Simulation summary

CuP2Si (space group I-42d) was studied in r²SCAN, where its lowest Γ-point phonon frequency excluding acoustic modes (imaginary reported as negative) equals 108.7 1/cm.
MgO2 (space group Pa-3) (-1% (001) biaxial strain) was studied in HSE06, where its theoretical direct gap Eg,dir equals 6.515 eV. As measured, MgO2 (Pa-3) has an optical gap of 4.41 eV (nanostructure, UV-Vis absorption).
SiTi3 (space group Pmmn) was studied in r²SCAN+D3(BJ)+SOC, where its theoretical Eg equals 0.00 eV.
Within HISS, Ba4GeP (space group P4/mmm) ([110], [001] shear strain component = +5.4%) is found to have a lowest Γ-point phonon frequency excluding acoustic modes (imaginary reported as negative) of 33.81 1/cm.
InIrRhTi (space group I-4m2) (-1% (001) biaxial strain) was studied in SCAN+rVV10, where its atomic volume equals 15.1 A^3/atom.
AlBN2 (space group R3m) (+3% (0001) biaxial strain) was studied in vdW-DF, where its theoretical Eg equals 3.59 eV.
ordered Sn0.375Ge0.25Si0.375 (space group P3m1) (external pressure of 0.5 GPa) was studied in HISS, where its DOS within ~0.2 eV of EF equals 0.078 states/eV per atom.
SrZn2Al2 (space group P4/mmm) was studied in PBEsol, where its theoretical Eg equals 0.00 eV.
Within r²SCAN, IrNiSi2Zr (space group I-4m2) is found to have an atomic volume of 14.5 A^3/atom.
Within HSE06, B2ReTi (space group Amm2) is found to have a theoretical Eg of 0.00 eV.
Within HSE12, CaSe2SnSr2Te2 (space group P2/m) ([001], [010] shear strain component = +1.2%) is found to have a theoretical direct gap Eg,dir of 2.515 eV.
Within rVV10, Br2HLa (space group P63/mmc) is found to have a density ρ of 4.859 g cm⁻³, a mean nearest-neighbour (NN) spacing of 2.742 angstrom, a unit-cell parameter a of 4.131 angstrom, a length of lattice vector c of 13.86 angstrom and a mean bond length between the La site and its 3 nearest neighbours of 2.385 angstrom.
BiIn4Sb2Se (space group I-42m) was studied in BEEF-vdW, where its theoretical Eg equals 0.00 eV.
La2SnZn2 (space group Immm) was studied in PBEsol, where its atomic volume equals 24.5 A^3/atom.
Mn4SSeTe2 (space group R3m) was studied in r²SCAN, where its theoretical Eg equals 0.32 eV.
CGa2 (space group P63/mmc) was studied in mBEEF, where its theoretical Eg equals 0.00 eV.
Within PBEsol, Ca2Ra3Se3SrTe3 (space group Cm) is found to have an E_form of -1.78 eV atom⁻¹.
Within PBEsol+DMFT, Se7TeVW3 (space group P3m1) is found to have a largest paramagnetic-state d-shell local moment at long times of 0.618 μB, a largest instantaneous d-shell magnetic moment of 1.892 μB and a quasiparticle mass renormalisation of 1.510.
Within PET-OMat-S+D3(BJ) (machine-learned potential), CsCl-type HK (space group Pm-3m) (+1.2% (001) biaxial strain) is found to have a lowest Γ-point phonon frequency excluding acoustic modes (imaginary reported as negative) of 423.5 1/cm.
CaWO4 (space group I41/a) (at 3 GPa) was studied in PET-OMat-S (machine-learned potential) (remark: without LO-TO splitting), where its ω_max(Γ) equals 863 1/cm. Experimentally, CaWO4 (I41/a) at ambient pressure has a highest zone-centre phonon of 911 cm⁻¹ (room-temperature Raman scattering).
Within r²SCAN, Ag4AlY (space group F-43m) is found to have a density ρ of 7.819 g cm⁻³, a mean nearest-neighbour (NN) spacing of 2.894 angstrom, a unit-cell parameter a of 7.747 angstrom and a mean bond length between the Al site and its 16 nearest neighbours of 3.247 angstrom.
O6S2SiSn6 (space group R3m) was studied in rVV10, where its electron effective mass equals 0.50 m₀.
Within r²SCAN, GeSY2 (space group R-3m) is found to have an E_form of -1.72 eV atom⁻¹.
As4CaCd5 (space group P-3m1) was studied in r²SCAN, where its atomic volume equals 23.7 A^3/atom.
TaGeSi (space group Cmmm) was studied in r²SCAN+SOC, where its DOS within ~0.2 eV of EF equals 0.259 states/eV per atom.
Within LDA, MgSe2Sr (space group R-3m) (+1.5% (0001) biaxial strain) is found to have an energy relative to the unstrained structure of 3.305 meV/atom and a direction-averaged in-plane stress σip (positive for tension) of 1.482 GPa.
BiO4Rb2Sb (space group C2) was studied in r²SCAN+D3(BJ)-ATM, where its mean electronic dielectric constant ε∞ equals 3.577 and its zero-frequency electronic refractive index (directional average) equals 1.891.
Pd2ScZn2 (space group C2/m) was studied in MACE-MPA-0 (machine-learned potential), where its lowest Γ-point phonon frequency excluding acoustic modes (imaginary reported as negative) equals 73.54 1/cm.
Within PBEsol, ordered Ge0.125Si0.875 (space group Cm) is found to have an atomic volume of 20.3 A^3/atom.
CoMn2Sn (space group F-43m) (biaxially strained by +2% in the (111) plane, cell otherwise fixed) was studied in PBEsol (remark: doubtful: a reported test of magnetic order or of stability may not show what is said of it), where its magnetic moment equals 0.74 μB per atom. As measured, unstrained CoMn2Sn (F-43m) has a saturation moment per atom of 0.745 μB (polycrystal, 5 K, SQUID).
InPt2 (space group P-1) was studied in vdW-DF-cx, where its theoretical Eg equals 0.00 eV.
rock-salt CdS (space group Fm-3m) (+3% biaxial strain in the (111) plane) was studied in AM05 (remark: doubtful: the gap is so narrow that the bands may be crossed or inverted), where its theoretical Eg equals 0.06 eV. When unstrained CdS (wurtzite, P63mc) is measured, the band gap is 2.5 eV.